When tetragonal Au₄Pt₂Ca (I4/mmm) ([110] axis strained uniaxially by -2.4%) is calculated with HISS, the calculated band gap is 0.00 eV.

When tetragonal Al₅Ni₂Hf (I4/mmm) (ε_biax = -4.5% in the (001) plane, all other strains zero) is calculated with DFT-r2SCAN, the mean distance to the nearest neighbour is 2.445 Å, the shortest distance from Ni to its first shell of neighbours is 2.364 Å and the longest distance from Ni to its first shell of neighbours is 2.694 Å.

When triclinic Al₂InSc₂N₅ (P1̄) (fixed Sc₂InGa₂N₅ cell) is calculated with DFT-r2SCAN, the mean distance to the nearest neighbour is 2.098 Å and the mean distance from the Al site to its 6 nearest neighbours is 2.159 Å.

We ran DFT-PBEsol on Mn5Fe (Cm) and found that its lowest optical phonon at the zone centre (negative if imaginary) is 135.7 cm⁻¹.

When cubic CdSn₃S₄ (Pm3̄m) is calculated with optB88-vdW, the density of states within about 0.2 eV of the Fermi level is 0.148 states/eV per atom.

When tetragonal Co₃LuPu₄ (I4/mcm) is calculated with PBEsol+SOC, the density of states within about 0.4 eV of the Fermi level is 2.627 states/eV per atom, the largest spin moment on one atom is 4.442 μB and the largest orbital moment on one atom, in size is 1.927 μB.

When trigonal CoFe₂ (P3̄m1) (+1.2% (0001) biaxial strain) is calculated with DFT-r2SCAN, the volume is 11.7 Å³ per atom.

We ran DFT-r2SCAN on triclinic AlInCu₂S₂TeSe (P1) (remark: doubtful: it includes the strain energy of another functional's geometry) and found that its formation energy is -0.64 eV per atom.

When tetragonal Fe₂SmC₂ (I4/mmm) is calculated with optPBE-vdW, the density of states within about 0.2 eV of the Fermi level is 1.627 states/eV per atom, the spin polarisation near the Fermi level is 62.46 % and the largest spin moment on one atom is 5.414 μB.

We ran DFT-r2SCAN on cubic Al₃ScN₄ (P4̄3m) and found that its calculated band gap is 3.73 eV.

When orthorhombic C₄H₁₂Si (Pnma) (under 4 GPa pressure) is calculated with HSE06+D3, the longest distance from C to its first shell of neighbours is 1.088 Å and the change in volume is -21.98 %.

We ran DFT-r2SCAN on orthorhombic perovskite magnesium titanate and found that its elastic Debye temperature is 828.5 K. In the lab, MgTiO3 (R-3) shows a Debye temperature of 687 K (from elastic constants, from the density and sound velocities measured by Liebermann).

We ran HSE06+BSE on tetragonal SrO₂ (strontium peroxide) (I4/mmm) and found that its binding energy of the lowest direct exciton is 1.705 eV and its refractive index at 589 nm with excitons is 1.886.

When monoclinic Zr₃Hf₃Y₄O₁₈ (Cm) (under 7.5 GPa pressure) is calculated with DFT (LDA), the calculated band gap is 2.82 eV.

When hexagonal Nb₂Mg₄Se₉ (P6₃/m) is calculated with DFT-HSE06, the volume is 23.7 Å³ per atom.

We ran GFN1-xTB (tight binding) on rhombohedral Ga₆InN₇ (R3m) ([11̄00] axis strained uniaxially by -1.5%) and found that its energy relative to the unstrained cell is 1.242 meV/atom and its uniaxial stress, positive in tension is -1.988 GPa.

When monoclinic AgNa₅As₂S₈ (Pm) ([010] axis strained uniaxially by +0.75%) is calculated with DFT-r2SCAN, the volume is 25.8 Å³ per atom.

We ran DFT-r2SCAN on tetragonal FeBeSi (I4mm) (fixed BeOsSi cell) and found that its calculated smallest direct gap is 0.850 eV.

When Li2TiN2 (P-3m1) is calculated with r²SCAN+SOC, the volume is 8.7 Å³ per atom.

When Eu2BiSb2 (Immm) (+2% uniaxial strain along [010]) is calculated with DFT-PBEsol, the density of states within about 0.2 eV of the Fermi level is 2.064 states/eV per atom, the spin polarisation near the Fermi level is 84.39 %, the largest spin moment on one atom is 6.514 μB, the energy relative to the unstrained cell is 2.311 meV/atom and the uniaxial stress, positive in tension is 1.281 GPa.

When monoclinic AlMg₂NaSeS₃ (Cm) (-2% (010) biaxial strain) is calculated with DFT-HSE06, the mean electron effective mass is 0.26 electron masses.

When Rb2CuMnCl6 (P-3m1) is calculated with MACE-MPA-0 (machine-learned potential), the lowest optical phonon at the zone centre (negative if imaginary) is -40.35 cm⁻¹.

When rhombohedral In₅N₃As₂ (R3m) is calculated with DFT-r2SCAN (remark: doubtful: it includes the strain energy of another functional's geometry), the formation energy is 0.00 eV per atom.

We ran TPSS on VZrCN (R3m) (+1% uniaxial strain along [0001]) and found that its density of states within about 0.2 eV of the Fermi level is 0.447 states/eV per atom, its mean Fermi velocity is 3.980 10⁵ m/s, its energy relative to the unstrained cell is 1.266 meV/atom and its uniaxial stress, positive in tension is 3.929 GPa.